Simulation summary

We ran LDA on potassium tantalum niobium oxide (K2TaNbO6) [P4/mmm] and found that its computed largest spacing between adjacent energy levels near the Fermi level is 1.613 eV and its computed HOMO-LUMO gap is 1.613 eV. When KTa0.5Nb0.5O3 (alloy) is measured, the band gap is 3.6 eV.
We ran PBE0@PBE on N substituting for O (site 2 of 3) in Cs2Al2As2O7 [C2] (1 in 14) (remark: doubtful) and found that its computed largest spacing between adjacent energy levels near the Fermi level is 3.303 eV.
We ran GGA-PBEsol on the neutral Va_Si defect (site 1 of 2) in ZrSi5N8 [I-4] (28-atom supercell) and found that its computed largest spacing between adjacent energy levels near the Fermi level is 0.995 eV and its computed HOMO-LUMO gap is 0.355 eV.
When the neutral Va_As defect in Mg3AsSb [Pmm2] (30-atom supercell) is calculated with LAK, the computed largest spacing between adjacent energy levels near the Fermi level is 0.365 eV and the computed HOMO-LUMO gap is 0.000 eV.
When the neutral Va_P defect in In2AlPAs2 [Cm] (30-atom supercell) is calculated with GGA-PBEsol, the computed largest spacing between adjacent energy levels near the Fermi level is 0.435 eV and the computed HOMO-LUMO gap is 0.000 eV.
We ran GGA-PBEsol on Sn3Ge2SiN8 [Pm] and found that its computed largest spacing between adjacent energy levels near the Fermi level is 0.865 eV and its computed HOMO-LUMO gap is 0.865 eV.
We ran HSE06+D3(BJ)-ATM on MgZnO2 [P3m1] (under +2% of biaxial strain in the (0001) plane) and found that its computed largest spacing between adjacent energy levels near the Fermi level is 3.510 eV and its computed HOMO-LUMO gap is 3.510 eV. In the lab, Mg0.5Zn0.5O (alloy) shows a band gap of 4.5 eV (film, metastable solid solution).
When the P_O defect in HfSiO4 [I4_1/amd] (1-in-24 replacement) is calculated with r²SCAN, the computed largest spacing between adjacent energy levels near the Fermi level is 2.176 eV and the computed HOMO-LUMO gap is 1.175 eV. Experiment gives undoped HfSiO4 (amorphous) a band gap of 6.0 eV.
We ran HSE on ordered Hf0.75Ti0.25S2 [P2/m] and found that its computed largest spacing between adjacent energy levels near the Fermi level is 1.419 eV and its computed HOMO-LUMO gap is 1.419 eV.
We ran PBE+D3(BJ) on zinc indium aluminum oxide (Zn3InAlO6) [R3m] and found that its computed largest spacing between adjacent energy levels near the Fermi level is 1.395 eV and its computed HOMO-LUMO gap is 1.395 eV.
We ran LDA on the Zn_Al defect (site 3 of 3) in GaAl3B2N6 [Cm] (1-in-9 replacement) and found that its computed largest spacing between adjacent energy levels near the Fermi level is 3.934 eV and its computed HOMO-LUMO gap is 0.000 eV.
We ran r2SCAN+D3(BJ)-ATM on a vanadium dopant on a Mo site in strontium zinc molybdenum oxide (Sr2ZnMoO6) [I4/m] (1-in-4 replacement) and found that its computed largest spacing between adjacent energy levels near the Fermi level is 2.105 eV and its computed HOMO-LUMO gap is 0.000 eV. As measured, undoped Sr2ZnMoO6 (I4/m) has a band gap of 2.7 eV (powder, diffuse reflectance).
We ran PBE+D3 on Sn substituting for P (site 1 of 3) in Ga3Al3P5As [Pmm2] (1 in 10) and found that its computed largest spacing between adjacent energy levels near the Fermi level is 0.205 eV and its computed HOMO-LUMO gap is 0.000 eV.
When the neutral S_W defect (site 2 of 4) in ordered WS0.75Se1.25 [Pm] (24-atom supercell) is calculated with PBEsol0 (remark: doubtful), the computed largest spacing between adjacent energy levels near the Fermi level is 0.985 eV.
When the Sn_Si defect in Zn2SiO4 [I-42d] (1-in-4 replacement) is calculated with HSE06@PBE, the computed largest spacing between adjacent energy levels near the Fermi level is 3.973 eV and the computed HOMO-LUMO gap is 3.973 eV. In the lab, undoped Zn2SiO4 (willemite, R-3) shows a band gap of 5.4 eV.
When B3 BeSe is calculated with HSE, the computed largest spacing between adjacent energy levels near the Fermi level is 3.538 eV and the computed HOMO-LUMO gap is 3.538 eV. In experiments on it, the band gap is 4.3 eV (adamantine, 300 K).
We ran HSE06@PBE on the neutral Va_O defect (4-fold site) in monoclinic LiBO2 (32-atom supercell) and found that its computed largest spacing between adjacent energy levels near the Fermi level is 4.283 eV and its computed HOMO-LUMO gap is 4.283 eV. When undoped LiBO2 (P21/c) is measured, the optical gap is 7.56 eV (vacuum-UV transmission cutoff).
When cubic perovskite RbMgF3 [Pm-3m] is calculated with HSE06@PBE, the computed largest spacing between adjacent energy levels near the Fermi level is 9.187 eV and the computed HOMO-LUMO gap is 9.187 eV.
When the As_S defect in Sr3Sc2Cu2O5S2 [I4/mmm] (1-in-4 replacement) is calculated with GGA-PBEsol, the computed largest spacing between adjacent energy levels near the Fermi level is 1.775 eV and the computed HOMO-LUMO gap is 0.000 eV. Experiment gives undoped Sr3Sc2Cu2O5S2 (I4/mmm) an optical gap of 3.1 eV (at an unstated temperature).
We ran HSE06@PBE on the neutral Si_i defect in alpha-Si3N4 (28-atom supercell) and found that its computed largest spacing between adjacent energy levels near the Fermi level is 2.161 eV and its computed HOMO-LUMO gap is 1.728 eV. In the lab, undoped Si3N4 (P31c) shows an optical gap of 5.6 eV (powder, diffuse reflectance edge).
When the neutral Va_Hf defect in cubic SrHfO3 (40-atom supercell) is calculated with GGA-PBE (remark: doubtful: the moment doesn't fit the electron count, so bands are partly filled on this k-mesh), the computed largest spacing between adjacent energy levels near the Fermi level is 3.675 eV and the computed HOMO-LUMO gap is 0.000 eV. Measurements on undoped SrHfO3 (cubic perovskite, Pm-3m) find a band gap of 6.1 eV.
When the neutral Va_Al defect (site 4 of 6) in Al3PAs2 [Cm] (36-atom supercell) is calculated with HSE (remark: doubtful: the moment doesn't fit the electron count, so bands are partly filled on this k-mesh), the computed largest spacing between adjacent energy levels near the Fermi level is 1.192 eV, the computed HOMO-LUMO gap is 0.000 eV, the total magnetic moment per cell is 2 Bohr magnetons and the maximum local spin moment is 0.288 Bohr magnetons.
We ran GGA-PBE on HgZn5S3Se3 [P3m1] and found that its computed largest spacing between adjacent energy levels near the Fermi level is 0.898 eV and its computed HOMO-LUMO gap is 0.898 eV.
When the neutral H_i defect in AlBN2 [Pmc2_1] (64-atom supercell) is calculated with HSE06@PBE, the computed largest spacing between adjacent energy levels near the Fermi level is 3.117 eV, the computed HOMO-LUMO gap is 1.954 eV, the total magnetic moment per cell is 1 Bohr magnetons and the maximum local spin moment is 0.111 Bohr magnetons.